With DFT (r2SCAN), we obtain for orthorhombic tellurium dioxide in Fdd2, no. 43 (+4.5% shear strain between [100] and [010]) (remark: without LO-TO splitting) a highest Γ-point phonon frequency of 765 cm⁻¹. When TeO2 (P41212) is measured, the highest zone-centre phonon is 786 cm⁻¹ (at 85 K, by Raman scattering, on a single crystal).
With DFT (r2SCAN), we obtain for tetragonal Al$_2$CuNiPt$_2$Ti$_2$ in P$\bar{4}$m2, no. 115 (-3% uniaxial strain along [001]) (remark: without LO-TO splitting) a highest Γ-point phonon frequency of 356 cm⁻¹.
With HSE03, we obtain for trigonal In$_3$Rh$_2$ in P$\bar{3}$m1, no. 164 (at 8 GPa) (remark: without LO-TO splitting) a highest Γ-point phonon frequency of 220 cm⁻¹.
Calculations on tetragonal hafnium diantimonide in P4/nmm, no. 129 with hybrid DFT (HSE06) (remark: without LO-TO splitting) yield a highest Γ-point phonon frequency of 200 cm⁻¹.
Calculations on orthorhombic AuCuMgPd in Pmmm, no. 47 with hybrid DFT (HSE06) (remark: without LO-TO splitting) yield a highest Γ-point phonon frequency of 266 cm⁻¹.
Calculations on rhombohedral O$_8$PSr$_3$V in R3m, no. 160 (at 10 GPa) with SOGGA (remark: without LO-TO splitting) yield a highest Γ-point phonon frequency of 1038 cm⁻¹.
With DFT (r2SCAN), we obtain for cubic FNa$_3$Te in Pm$\bar{3}$m, no. 221 (-2.4% biaxial strain in the (001) plane, other dimensions held) (remark: without LO-TO splitting) a highest Γ-point phonon frequency of 292 cm⁻¹.
Calculations on rhombohedral Cl$_6$CsLaNa$_2$ in R3, no. 146 (on the lattice of CsNa2YCl6) with DFT (r2SCAN) (remark: without LO-TO splitting) yield a highest Γ-point phonon frequency of 253 cm⁻¹.
With DFT (PBEsol), we obtain for infinite-layer LaNiO$_2$ (-2% biaxial strain in the (100) plane) (remark: without LO-TO splitting) a highest Γ-point phonon frequency of 612 cm⁻¹.
Calculations on monoclinic NbV$_2$Zn$_3$ in C2/m, no. 12 (on the lattice of NbV2Al3) with PET-OMAD-S (machine-learned potential) (remark: without LO-TO splitting) yield a highest Γ-point phonon frequency of 243 cm⁻¹.
Calculations on tetragonal ordered In$_{0.4}$Ga$_{0.2}$Al$_{0.4}$As in I$\bar{4}$m2, no. 119 with DFT (PBEsol) (remark: without LO-TO splitting) yield a highest Γ-point phonon frequency of 364 cm⁻¹.
Calculations on monoclinic iridium(III) bromide in C2/m, no. 12 with r2SCAN+rVV10 (remark: without LO-TO splitting) yield a highest Γ-point phonon frequency of 225 cm⁻¹.
Calculations on monoclinic AgMo$_3$ in P2/m, no. 10 with DFT (PBEsol) (remark: without LO-TO splitting) yield a highest Γ-point phonon frequency of 237 cm⁻¹.
With MACE-MPA-0 (machine-learned potential), we obtain for cubic ordered BaZr$_{0.5}$Ti$_{0.5}$Se$_3$ in Fm$\bar{3}$m, no. 225 (remark: without LO-TO splitting) a highest Γ-point phonon frequency of 246 cm⁻¹.
With DFT (PBEsol), we obtain for Ge4SnTe5 in Immm (remark: without LO-TO splitting) a highest Γ-point phonon frequency of 149 cm⁻¹.
Calculations on triclinic Br$_6$PdSe$_2$ in P$\bar{1}$, no. 2 (at 4 GPa) with r2SCAN+D3(BJ) (remark: without LO-TO splitting) yield a highest Γ-point phonon frequency of 289 cm⁻¹.
Calculations on MnCo2Sn in Fm-3m with DFT (LDA) (remark: without LO-TO splitting) yield a highest Γ-point phonon frequency of 255 cm⁻¹.
With Stillinger-Weber (force field), we obtain for rhombohedral ordered Cd$_{0.6}$Zn$_{0.4}$Se$_{0.2}$Te$_{0.8}$ in R3m, no. 160 (remark: without LO-TO splitting) a highest Γ-point phonon frequency of 267 cm⁻¹.
Calculations on tetragonal Al$_3$Cu$_2$ in I4/mmm, no. 139 (at 4 GPa) with DFT (r2SCAN) (remark: without LO-TO splitting) yield a highest Γ-point phonon frequency of 327 cm⁻¹.
Calculations on cubic IrMo$_7$ in Pm$\bar{3}$, no. 200 with PET-MAD-S 1.6 (machine-learned potential) (remark: without LO-TO splitting) yield a highest Γ-point phonon frequency of 256 cm⁻¹.
With rVV10, we obtain for orthorhombic titanium triselenide in Cmcm, no. 63 (remark: without LO-TO splitting) a highest Γ-point phonon frequency of 306 cm⁻¹.
With vdW-DF-cx, we obtain for tetragonal F$_4$In$_2$Sr in I4/mmm, no. 139 (remark: without LO-TO splitting) a highest Γ-point phonon frequency of 343 cm⁻¹.
Calculations on K2NaLiSSe in Pmm2 with WC (remark: without LO-TO splitting) yield a highest Γ-point phonon frequency of 302 cm⁻¹.
With rVV10, we obtain for trigonal Ge$_2$PbSnTe$_6$ in P312, no. 149 (-1% biaxial strain in the (0001) plane) (remark: without LO-TO splitting) a highest Γ-point phonon frequency of 244 cm⁻¹.
Calculations on Ge3C in P63mc with GFN1-xTB (tight binding) (remark: without LO-TO splitting) yield a highest Γ-point phonon frequency of 519 cm⁻¹.
Calculations on monoclinic Cu$_2$HgSSe$_3$Ti in Cm, no. 8 (+1.5% shear strain between [001] and [010]) with SevenNet-l3i5+D3(BJ) (machine-learned potential) (remark: without LO-TO splitting) yield a highest Γ-point phonon frequency of 411 cm⁻¹.
Calculations on monoclinic CCl$_2$N$_2$Sr$_2$ in C2/m, no. 12 with DFT (r2SCAN) (remark: without LO-TO splitting) yield a highest Γ-point phonon frequency of 2070 cm⁻¹.
With PET-OMAD-S (machine-learned potential), we obtain for cubic CMg$_2$Sc$_6$ in Fm$\bar{3}$m, no. 225 (remark: without LO-TO splitting) a highest Γ-point phonon frequency of 479 cm⁻¹.
Calculations on monoclinic CaMnO$_8$Se$_2$ in C2/m, no. 12 (on the lattice of CaMnS2O8) with DFT (r2SCAN) (remark: without LO-TO splitting) yield a highest Γ-point phonon frequency of 961 cm⁻¹.
Calculations on hexagonal Sc$_2$Te in P6$_3$/mmc, no. 194 with DFT (PBEsol) (remark: without LO-TO splitting) yield a highest Γ-point phonon frequency of 260 cm⁻¹.
With r2SCAN+D3(BJ)-ATM, we obtain for KYS2 in R-3m (remark: without LO-TO splitting) a highest Γ-point phonon frequency of 278 cm⁻¹.
Calculations on orthorhombic Al$_2$AsB$_3$N$_4$ in Imm2, no. 44 with DFT (PBEsol) (remark: without LO-TO splitting) yield a highest Γ-point phonon frequency of 959 cm⁻¹.